Computed values

AM05 gives AuGa2 in P-3m1 a D(E) averaged from about 0.2 eV below to about 0.2 eV above EF of 0.289 states/eV per atom. PBE+D3(BJ) predicts that monoclinic InGaO3 in Cm (ε_[010] = +1.5%, uniaxial) has a theoretical energy band gap of 1.2 eV. In the lab, unstrained InGaO3 (β-Ga2O3 type, C2/m) shows a band gap of 3.3 eV (approximate). PET-OMat-S (machine-learned potential) gives orthorhombic PbGe3Se8 in Cmmm a formation energy from the elements of 0.1 eV/atom. PBEsol gives rhombohedral TiNbCN in R3m a V/N of 10 Å^3/atom. PET-OMat-S+D3(BJ) (machine-learned potential) gives defect chalcopyrite CdGa2Se4 a V/N of 26 Å^3/atom. Experimentally, it has a volume of 25.28 Å³/atom (diffraction). TPSS predicts that hexagonal ScTlS2 in P6_3/mmc (under biaxial strain of +1.2% in the (10-10) plane) has a V/N of 24 Å^3/atom. PBEsol gives tetragonal ordered InP0.5As0.5 in P-4m2 (shear strain of +6.75% between the [001] and [100] directions) (remark: without LO-TO splitting) a highest phonon wavenumber at q = 0 (without LO–TO splitting) of 301 1/cm. PBE gives hexagonal TaAs in P6_3/mmc an aggregate compressional wave velocity VP of 5.035 km/s, a polycrystalline transverse sound velocity of 2.891 km/s and a θD from the mean sound velocity of 368.0 K. PBEsol predicts that hexagonal LiCuSb in P6_3mc has a theoretical energy band gap of 0.0 eV. PBEsol gives orthorhombic TiNbRu4IrAl3 in Amm2 (under biaxial strain of -2.25% in the (100) plane) a V/N of 14 Å^3/atom. PBE0@PBE gives rhombohedral Zn2SnSiO6 in R3 a theoretical energy band gap of 5.0 eV. PBEsol gives orthorhombic Fe3NiB2 in Fmm2 (shear strain of +2.25% between the [001] and [100] directions) a D(E) averaged from about 0.2 eV below to about 0.2 eV above EF of 0.731 states/eV per atom, a near-EF spin polarization of -16.81 %, a maximum local spin moment of 2.005 Bohr magnetons, an energy relative to the unstrained structure of 1.830 meV atom⁻¹ and a shear stress σs of 2.964 GPa. PBEsol predicts that Sc6MgCdC2 in Fm-3m (+3% biaxial strain in the (001) plane, other dimensions held) has a D(E) averaged from about 0.2 eV below to about 0.2 eV above EF of 1.271 states/eV per atom, an energy relative to the unstrained structure of 19.23 meV atom⁻¹ and a ⟨σ∥⟩ (tension positive) of 5.514 GPa. MACE-MPA-0 (machine-learned potential) gives trigonal ordered Hg0.5Zn0.5S in P3m1 (remark: without LO-TO splitting) a highest phonon wavenumber at q = 0 (without LO–TO splitting) of 301 1/cm. PBEsol predicts that Pt5Pd3Si8 in Pm has a min. Pt–1NN distance of 2.417 Å and a distance from platinum to the furthest atom in its first coordination sphere of 2.912 Å. PBE gives GeBiInSe4 in I-4m2 (at 2 GPa) (remark: doubtful) a D(E) averaged from about 0.2 eV below to about 0.2 eV above EF of 0.129 states/eV per atom. rSCAN gives hexagonal WS2 in P6_3/mmc a theoretical energy band gap of 1.0 eV. Measurements on it find a band gap of 1.35 eV (2H). PBEsol predicts that rhombohedral ordered Sc0.5In0.5N in R-3m (+2% biaxial (0001) strain at constant perpendicular cell length) (remark: without LO-TO splitting) has a highest phonon wavenumber at q = 0 (without LO–TO splitting) of 578 1/cm. LDA predicts that orthorhombic ScTaO4 in Pnc2 has a direction-averaged hole mass mh (harmonic mean) of 2.463 m_0. PET-OMat-S (machine-learned potential) gives CuCd in Pm-3m a V/N of 16 Å^3/atom. LDA predicts that ZrO2 in P42/nmc (+3% biaxial strain in the (110) plane, other dimensions held) has a theoretical energy band gap of 3.8 eV. Measurements on unstrained ZrO2 (tetragonal, P42/nmc) find a band gap of 5.8 eV. PET-OMAD-S (machine-learned potential) predicts that orthorhombic TaNb2P3 in Fdd2 has a compression modulus of 185 GPa. r2SCAN gives WC-type VN a lowest zone-centre optic mode frequency (negative when imaginary) of 552.7 1/cm. PBEsol predicts that beta-quartz SiO2 (under biaxial strain of -1.5% in the (0001) plane) has an average electron effective mass of 0.52 m_0. When SiO2 (amorphous) is measured, the electron mass is 0.5 m_e (film, tunnelling effective mass, thermally grown thin oxide, Fowler-Nordheim tunnelling).